DFT results

formula & symmetry & case & measured & theory & remark & result \\
\hline
Sc$_2$GaAlN$_4$ & P2/m, no. 10 & -1% uniaxial strain along [100] & - & HSE06 hybrid DFT & - & theoretical minimum vertical band gap 2.226 eV \\
Cu5Mg & R32 & - & - & DFT (PBEsol) & - & e-ph resistivity at 300 K (I ∥ ab) 4.283 micro-ohm cm; c-axis electron-phonon resistivity at 300 K 3.932 micro-ohm cm; EPC constant λ 0.201; average distance an electron travels between collisions at 300 K 21.73 nm \\
GaAl$_3$AsSb$_3$ & Amm2, no. 38 & at 2 GPa & - & PBEsol+D3(BJ) & - & cell volume per atom 26 A^3/atom \\
TiVW$_2$N$_4$ & Pmm2, no. 25 & - & - & HSE06 hybrid DFT & doubtful: it includes the strain energy of another functional's geometry & formation energy -0.8 eV per atom \\
Pb$_3$S$_2$Se & C2/c, no. 15 & - & - & DFT (PBEsol) & - & K$_0$ 57 GPa \\
ZrAgGe2 & P4/nmm & - & - & DFT (PBEsol) & - & c$_{44}$ 74.02 GPa; VRH Poisson's ratio 0.262; longitudinal acoustic velocity (polycrystalline average) 5.124 km/s; v$_t$ (polycrystal) 2.910 km/s; Debye temperature derived from elastic moduli 370.7 K \\
Hf$_2$SnN & R3m, no. 160 & - & - & r²SCAN+D3(BJ) & - & ρλ perpendicular to the c-axis 10.16 10⁻¹⁶ Ω m²; product of resistivity and electron mean free path along the c direction 33.64 10⁻¹⁶ Ω m² \\
SrAgSb & P$\bar{6}$m2, no. 187 & - & SrAgSb (P63/mmc): volume = 27.93 Å³/atom (diffraction) & r2SCAN meta-GGA & - & cell volume per atom 29 A^3/atom \\
BaZnO2 & R-3m & at 1 GPa & - & DFT (PBEsol) & - & lattice parameter a 4.036 Å; c-axis lattice parameter 18.12 Å; density 4.574 g/cm³; average nearest-neighbor distance 1.973 Å; shortest O–neighbor distance in the first coordination shell 1.746 Å; distance from oxygen to the furthest atom in its first coordination sphere 1.746 Å \\
Ta$_5$Pd & Cmmm, no. 65 & - & - & DFT-LDA & - & density of states within about 0.4 eV of the Fermi energy 0.920 states/eV per atom \\
Ti2In & Cmcm & -0.75% biaxial strain in the (001) plane & - & r²SCAN+SOC & - & density of states within about 0.2 eV of the Fermi energy 0.834 states/eV per atom; strain energy 1.590 meV atom⁻¹; avg. in-plane stress (+ = tension) -1.984 GPa \\
BaCu4As2 & Cmmm & at 10 GPa & - & DFT (PBEsol) & - & lowest Γ-point phonon frequency excluding acoustic modes (imaginary reported as negative) 45.14 cm-1 \\
Ti3Mo & Immm & - & - & r2SCAN meta-GGA & without LO-TO splitting & highest phonon wavenumber at q = 0 (without LO–TO splitting) 241 cm-1 \\
Al$_4$SnSiS$_2$ & I$\bar{4}$, no. 82 & - & - & PET-OMat-S (machine-learned potential) & - & formation energy -0.3 eV per atom \\
LuPtGe3 & I4mm & - & - & r²SCAN-L & - & cell volume per atom 20 A^3/atom \\
RbCaSbI$_6$ & P312, no. 149 & - & - & r2SCAN meta-GGA & - & theoretical energy gap 2.8 eV \\